Simulation summary

crystal, space group, system, method, remark, result, experiment
Al6IrNi4Ru, I4mm, -, r2SCAN, -, second-order elastic constant C33 255.4 GPa; second-order elastic constant C44 137.7 GPa; Voigt-Reuss-Hill Poisson ratio ν_VRH 0.284; polycrystalline P-wave velocity 6.484 km/s; transverse wave speed cT in a polycrystalline solid 3.562 km/s; elastic-constant Debye temperature TD 511.5 K, -
Al4NiTi, P-1, -, LDA, doubtful: it includes the strain energy of another functional's geometry, energy relative to the F222 ordering -107.0 meV/atom, -
Al5As2N2Sb, Cm, -, HSE06, doubtful: it includes the strain energy of another functional's geometry, E_form -0.55 eV/atom, -
Cu3FeNi3Pd, P4mm, -, EAM (force field), -, Hill shear modulus 56.36 GPa; Young's modulus (Voigt–Reuss–Hill average) 148.6 GPa; second-order elastic constant C11 230.5 GPa; second-order elastic constant C12 57.64 GPa; second-order elastic constant C13 117.9 GPa; second-order elastic constant C33 178.8 GPa, -
Sb8Te3, R-3m, -, optPBE-vdW, -, E_form -0.06 eV/atom, -
ordered KSbTe0.5Se1.5, P1, on the lattice of Rb2Sb2TeSe3, HSE06, -, calculated VBM–CBM gap 1.98 eV, -
ordered Ge0.875Si0.125, P-4m2, "-2.4% biaxial strain in the (001) plane, other dimensions held", GW (G0W0@PBE), -, calculated VBM–CBM gap 0.71 eV, -
C12H12Br2Cl2CuN2, P-1, +3% biaxial strain in the (001) plane, r²SCAN+D3(BJ), -, largest on-site spin moment 0.542 μB, -
PdPt3Y2Zn2, P3m1, -, PET-OMAD-S (machine-learned potential), -, Hill shear modulus 42.78 GPa; Young's modulus (Voigt–Reuss–Hill average) 115.1 GPa; second-order elastic constant C11 189.5 GPa; second-order elastic constant C12 108.2 GPa; second-order elastic constant C13 85.28 GPa; second-order elastic constant C33 184.8 GPa, -
AlGaNP, Pmn21, -, rev-vdW-DF2, -, reflectance (589 nm) 30.02 %; 589 nm refractive index 3.390; k (589 nm) 0.322; 193 nm refractive index 2.095; k (193 nm) 2.366, -
Ta8NiC4S8, R-3m, +1% biaxial strain in the (0001) plane, PBEsol, -, lattice parameter a 6.589 angstrom; cell parameter along the c axis 24.90 angstrom; D_calc 9.636 g/cm3; mean nearest-neighbour (NN) spacing 2.291 angstrom; minimum first-shell distance around S 2.359 angstrom; longest S–X distance (X = first-shell neighbor) 2.518 angstrom, -
CaO3Zn2, I-4m2, -, WC, -, effective mass of electrons 0.26 m_e, -
CuF6Sn, I4/m, -, PBEsol, -, net spin moment 0.12 Bohr magnetons per atom, -
wurtzite GaSb, -, on the lattice of AlSb, r2SCAN, doubtful, calculated VBM–CBM gap 0.21 eV, "GaSb (P63mc): band gap = 0.84 eV (nanostructure, monochromated valence EELS onset)"
B4CoFe2Ni, Amm2, +1% biaxial strain in the (010) plane, PBEsol+DMFT, -, maximum long-time d-shell magnetic moment in the paramagnetic phase 0.519 μB; maximum equal-time d-shell moment 1.762 μB; quasiparticle mass enhancement 1/Z 1.876, -
Cu2AlInO4, R-3m, on the lattice of Cu2InGaO4, r2SCAN, -, calculated VBM–CBM gap 0.80 eV, -